Computed values

crystal, space group, system, method, remark, result, measured
Ag3Cu3Sn2, Pm, -, AM05, doubtful: it includes the strain energy of another functional's geometry, formation enthalpy 0.01 eV atom⁻¹, -
Ag₃CuIn₂Sn₂, Pm, (100)-plane biaxial strain: +0.8%, DFT (PBE), -, volume 21.5 Å3/atom, -
GeSi₁₁, Pmm2, "uniaxially strained by +3% along [010], zero transverse strain", GW (G₀W₀@PBE), -, calculated E_g 0.81 eV, -
zinc-blende AlAs, F-43m, -, DFT (PBE), -, volume 23.5 Å3/atom, volume = 22.67 Å³/atom (diffraction)
Hf3ZrTa2N6, C2, -, PET-OMAD-S (machine-learned potential), -, volume 11.1 Å3/atom, -
Fe₆GaBi, P-6m2, NSP calculation, DFT (PBE), -, a 5.316 Å; cell parameter along the c axis 4.103 Å; calculated density 10.15 g/cc; ⟨d_NN⟩ 2.467 Å, -
SrGa₂As₂, P2₁/c, -, revPBE+D3(BJ), -, hole effective mass m_h* harmonically averaged over directions 0.582 m₀, -
ScNiBi, F-43m, using the YNiBi cell parameters, DFT (PBEsol), -, calculated E_g 0.16 eV, -
LaYO₃, P-3m1, -, DFT (PBEsol), -, a 3.776 Å; cell parameter along the c axis 11.82 Å; calculated density 6.272 g/cc; ⟨d_NN⟩ 2.333 Å; shortest O–X distance (X in the first shell) 2.241 Å; first-shell O bond distance (max.) 3.123 Å, -
SnGe₃Si₂N₈, Pm, (001)-plane biaxial strain: +3.6%, DFT (r2SCAN), -, a 8.223 Å; b-axis lattice constant 3.188 Å; cell parameter along the c axis 7.951 Å; calculated density 4.690 g/cc; lattice strain perpendicular to the (001) planes -3.127 %, -
TiCrO₄, Pmn2₁, shear strain of +0.75% between the [010] and [001] directions, DFT (PBEsol), -, ⟨d_NN⟩ 1.879 Å; shortest O–X distance (X in the first shell) 1.830 Å; first-shell O bond distance (max.) 2.013 Å, -
RuSi₂, Fm-3m, -, DFT (PBE), without LO-TO splitting, highest Γ-point phonon frequency 249 cm-1, -
SnSi11, C222, -, DFT (r2SCAN), -, a 2.717 Å; b-axis lattice constant 6.857 Å; cell parameter along the c axis 21.00 Å; calculated density 3.630 g/cc; ⟨d_NN⟩ 2.494 Å; shortest Sn–X distance (X in the first shell) 2.717 Å, -
Mn2ZrTiO6, R3, -, optB86b-vdW+U, not the ground state, calculated E_g 1.77 eV, -
KBa₄Sb₃O, I4/mcm, -, DFT (PBE), -, calculated E_g 1.04 eV, -
YTiO₂S, P4/mmm, -, DFT (PBE), -, D(E) averaged from about 0.2 eV below to about 0.2 eV above E_F 0.335 states/eV per atom, -